cytosine monohydrate (C4H7N3O2) (P21/c): calculated and measured properties

Volume
- measured: 8.77 Å³/atom (97 K, diffraction)
- measured: 8.87 Å³/atom (293 K, diffraction)
- measured: 8.75 Å³/atom (100 K, diffraction)
- calculated, SevenNet-0+D3(BJ) (machine-learned potential): 8.927 Å³/atom
- calculated, r2SCAN+rVV10: 8.62 Å³/atom
- calculated, HSE06+D3: 8.959 Å³/atom
- calculated, rVV10: 8.796 Å³/atom
- calculated, r2SCAN+D3(BJ): 8.765 Å³/atom